Simulation summary

We ran GFN1-xTB (tight binding) on Bi3Se4 (space group R-3m) and found that its cell volume per atom is 25.8 Å³ per atom. Experiment gives it a volume of 29.67 Å³/atom (diffraction).
We ran GGA-PBE on Tl2As2SnS6 (space group P-3) and found that its cell volume per atom is 27.3 Å³ per atom. Measurements on Tl2As2SnS6 (P-3) find a volume of 25.17 Å³/atom (diffraction).